DFT results

Mo₂TiWS₈ (Pmm2, #25), substitutional Re on the Mo site (site 2 of 2), 1/4 substitution by HISS => mean density of states in a window of roughly ±0.4 eV centred on EF 0.120 states/eV per atom
Pd₃Co₄ (Immm, #71), (100) facet, 5.2 Å thick film by PBEsol => mean density of states in a window of roughly ±0.2 eV centred on EF 0.984 states/eV per atom, degree of spin polarisation around EF -64.38 %, largest atomic spin magnetic moment 2.033 μB
K2TlBr3 (Immm), (001) surface, 13.9 Å film by HSE06 => VBM depth below vacuum 5.6 eV
Au₃Pd₄Ta₂ (C2/m, #12), (001) facet, 16.3 Å thick film by r²SCAN => mean density of states in a window of roughly ±0.2 eV centred on EF 0.440 states/eV per atom
BiZnPd₆ (P4/mmm, #123), substitutional Sb on the Bi site, 1/4 substitution by r2SCAN+SOC (remark: doubtful: it includes the strain energy of another functional's geometry) => substitution energy E_sub -0.8 eV
ordered Sc₀.₆₂₅In₀.₂₅Al₀.₁₂₅N (C222, #21), substitutional C on the N site (next to 1 Al, 1 In and 4 Sc), 1/16 substitution by MACE-MPA-0 (machine-learned potential) => substitution energy E_sub 2.9 eV
La6Sn3O2 (I4/mmm), (101) surface, 9.5 Å film by r²SCAN => specific surface energy 0.8 J/m^2
anticotunnite lithium oxide by MN15 => theoretical widest gap in the density of states around EF 9.312 eV, theoretical electronic gap between occupied and empty levels 9.312 eV [expt.: Li2O (Fm-3m): optical gap 6.6 eV (optical absorption)]
RhKCs₂F₆ (Fm3̄m, #225), (110) facet, 12.7 Å thick film by PBEsol => VBM depth below vacuum 4.4 eV
Pd₃Hf (R3̄m, #166), (0001) facet, 4.6 Å thick film by PBEsol => work function 4.8 eV
Y3ScC2Se2 (P3m1), (11-20) surface, 3.7 Å film by HSE06 => theoretical band gap Eg 1.9 eV
NbCoGe₂ (P4/nmm, #129), (100) facet, 12.9 Å thick film by r²SCAN => mean density of states in a window of roughly ±0.2 eV centred on EF 0.529 states/eV per atom